First-principles data

PBEsol+D3 gives a free-standing 2D crystal of Ga6TeS2Se3 (remark: doubtful: it includes the strain energy of another functional's geometry) an E_mix (reference: Ga2TeSe and Ga2SSe sheets of the same type) of -12.93 meV/atom.

r²SCAN predicts that C(N) (next to 3 Ga and 3 Sc) in rhombohedral ordered Sc0.75Ga0.25N (R-3m, no. 166) (1 in 16) has a calculated widest band gap in the vicinity of the Fermi level of 0.719 eV and a calculated E_LUMO − E_HOMO of 0.000 eV.

r²SCAN predicts that a neutral N vacancy (next to 1 Al, 2 Ga and 1 Sc) in ScGaAl2N4 (Pm) (32-atom cell) has a net spin magnetic moment per cell of 1 μ_B and a maximum local spin moment of 0.087 μ_B.

r²SCAN+D3(BJ) predicts that a free-standing 2D crystal of monoclinic BiSbS3 (C2/m, no. 12) (2 layers) has a hole eff. mass (directional harmonic avg.) of 2.365 m_e.

LDA gives P(O) (next to 2 Al and 2 Lu) in rhombohedral AlLuO3 (R32, no. 155) (16.7% P) a mean dopant–neighbour distance over the 4 closest atoms of 2.725 Å and a ΔV/V (per-atom volumes) of 19.28 %.

AM05 predicts that rock-salt NbC has a calculated energy band gap of 0.00 eV. In experiments on NbC (Fm-3m), the band gap is 0 eV (a metal, no gap).

PET-OMat-S+D3(BJ) (machine-learned potential) gives rhombohedral Zr2N2ClBr (R3m, no. 160) a Hill-averaged shear modulus GH of 22.46 GPa, an E_VRH of 58.72 GPa, a c11 of 170.9 GPa, a c12 of 74.62 GPa, a c13 of 14.94 GPa and a c33 of 40.82 GPa.

GGA-PBEsol gives Si4GeSn3 (P2) a unit-cell edge length a of 5.848 Å, a unit-cell edge length b of 5.902 Å, a c-axis lattice parameter of 5.861 Å and an interaxial angle β in the conventional cell of 90.40 °.

HSE06@PBE predicts that the (11-20) surface of InAl2Sb3 (P3m1) (8.9 Å film) has a calculated direct band gap of 1.757 eV.

GGA-PBEsol gives the (001) surface of orthorhombic NiGe (Pnma) (5.7 Å film) an average nearest-neighbor distance of 2.318 Å, a vertical distance between the film's topmost and bottommost nuclei of 4.450 Å and a shortest interatomic distance of 2.306 Å.

PBE+D3(BJ) predicts that an epsilon-InAu3(100) slab (9.6 Å film) has an electron work function of 4.80 eV.

r²SCAN predicts that the (100) surface of orthorhombic Cu2GeSe3 (Imm2) (8.0 Å film) (remark: doubtful) has a mean density of states in a window of roughly ±0.2 eV centred on EF of 0.138 states/eV per atom.